Formula; Space group; Functional; Result; lab value
Ga2Te5; Cmc21; AMSET without the carriers' screening of phonons (r²SCAN's bands fitted to HSE06's, with spin-orbit coupling); "Seebeck coefficient with 10¹⁹ holes per cm³ at 600 K by AMSET 456 μV/K; rate at which polar phonons scatter holes in the pure crystal at 600 K 170.7 per ps; share of polar phonons in the pure crystal's scattering of holes at 600 K 85 %; conductivity with 10¹⁹ holes per cm³ at 600 K by AMSET 17 S/cm"; -
TlSb2I3 (201) surface; No. 12; r²SCAN+rVV10; surface energy 0.17 J/m²; -
barium molybdate (BaMoO4); No. 14; r²SCAN+U; volume 17.2 Å³ per atom; BaMoO4 (I41/a): volume = 16.67 Å³/atom (298 K, diffraction)
lithium silver titanium selenide LiAg3Ti2Se6; No. 157; HSE06; calculated least direct gap 1.15 eV; -